Calculated properties

Co1 Nb1 Se2 (P-4m2), (001) in-plane biaxial strain of +1.2% by HSEsol => maximum atom-resolved spin moment 1.839 μB
Cr1 Li2 O4 Rb1 (I-42m), magnetic moments reversed on every other (101) plane by LDA+U => maximum atom-resolved spin moment 1.016 μB
manganese triiodide (P63/mcm), all spins aligned parallel by rev-vdW-DF2 => maximum atom-resolved spin moment 3.705 μB
Ba1 Ca1 Mn1 O4 (I4mm) by r2SCAN meta-GGA => maximum atom-resolved spin moment 2.558 μB
C6 Fe1 Mn1 N6 Rb2 (Fm-3m), in the unit cell of Cs2MnFeC6N6 by HSE06 hybrid DFT (remark: doubtful: a control may not isolate what it is meant to, or may not be quite as described) => maximum atom-resolved spin moment 0.993 μB
C32H22CuN8O4S4 (P1), at 4 GPa by PBEsol+D3(BJ) => maximum atom-resolved spin moment 0.307 μB
Cr3 Mn1 O8 (Cm) by HISS => maximum atom-resolved spin moment 2.760 μB
Bi1 Mn1 Pd5 (P4/mmm), UUD spin structure by LDA (VWN) => maximum atom-resolved spin moment 3.879 μB
Li3 O4 U1 (P2/c) by PBEsol+U => maximum atom-resolved spin moment 0.835 μB
F8 In1 Li2 Ni1 (Cmmm), at 9 GPa by HSE06 hybrid DFT => maximum atom-resolved spin moment 0.884 μB
C14H24N2NiO15P4 (C2/c), +2% biaxial strain in the (001) plane, other dimensions held by rVV10 => maximum atom-resolved spin moment 1.593 μB
Mn1 Pd1 S3 Se1 (Cm), +0.8% strain applied along the [010] axis by r2SCAN+rVV10 => maximum atom-resolved spin moment 3.207 μB, ΔE vs. the undeformed cell 0.396 meV/atom, uniaxial stress σ (positive in tension) 0.834 GPa
Mn1 O6 Sr2 W1 (P21/c), (100) in-plane biaxial strain of +0.8% by r2SCAN meta-GGA (remark: not the ground state) => maximum atom-resolved spin moment 4.325 μB, ΔE vs. the undeformed cell 1.230 meV/atom, average in-plane stress (σxx + σyy)/2 (tensile > 0) 1.906 GPa [experimental value: unstrained Mn1 O6 Sr2 W1 (P21/c): ordered moment 4.54 μB (for Mn, 2.4 K, neutron powder diffraction)]
BaMnOsO6 (P312), spins up-up-down by TM => maximum atom-resolved spin moment 2.686 μB
Co1 La1 Pt3 Rh1 (Imma) by r2SCAN meta-GGA (remark: not the ground state; doubtful: two programs disagree under PBEsol) => maximum atom-resolved spin moment 2.189 μB
Ba3 Fe1 O9 Sn2 (P-3m1), at 5 GPa by HSE06 hybrid DFT => maximum atom-resolved spin moment 3.780 μB